DFT results

At the PBEsol level, Ag₂GeO₂ (space group #15) (+1% axial strain in the [001] direction) shows a volume of 15 Å³/atom. According to PBE+D3(BJ), V₂SSe₃ (space group #156) ((0001) biaxial strain, ε = +1%) has a volume of 19 Å³/atom. At the LDA level, HfZrNi2Sn2 (space group R3m) shows a volume of 18 Å³/atom. According to MACE-MPA-0 (machine-learned potential), wurtzite AlP has a volume of 21 Å³/atom. At the PBE level, NaTl-type LiCd (space group Fd-3m) shows a volume of 19 Å³/atom. According to PET-MAD-S 1.6 (machine-learned potential), Pb4Zr2Sb2O13 (space group Imm2) (at 3 GPa) has a volume of 14 Å³/atom. According to PBE, tetragonal InTe has a volume of 34 Å³/atom. In the lab, InTe (Fm-3m) shows a volume of 29.22 Å³/atom (diffraction). According to PBE, SrBiO₂I (space group #63) has a volume of 24 Å³/atom. In experiments on it, the volume is 22.80 Å³/atom (diffraction). According to rev-vdW-DF2, Sc2Ge2Te5 (space group P-3m1) (-0.8% biaxial strain in the (0001) plane) has a volume of 28 Å³/atom. According to r2SCAN, MgHgSe₂ (space group #156) (-2.25% axial strain in the [11̄00] direction) has a volume of 28 Å³/atom. According to PET-MAD-S 1.6+D3(BJ) (machine-learned potential), GeSnS₃Se (space group #156) ((0001) biaxial strain, ε = -3%) has a volume of 21 Å³/atom. At the PBEsol level, CaAgNiP₂ (space group #119) shows a volume of 16 Å³/atom. According to PET-OMat-S (machine-learned potential), ZrMn₆Al₃As₃ (space group #187) has a volume of 14 Å³/atom. According to PET-OMAD-S (machine-learned potential), GeSi5C5Sn (space group R3) (+1% biaxial strain in the (0001) plane) has a volume of 13 Å³/atom. At the PET-OMat-S (machine-learned potential) level, Sc₃HfCu₈ (space group #160) shows a volume of 15 Å³/atom. According to PET-MAD-S 1.6 (machine-learned potential), proustite Ag₃AsS₃ has a volume of 22 Å³/atom. As measured, it has a volume of 20.85 Å³/atom (63 K, diffraction).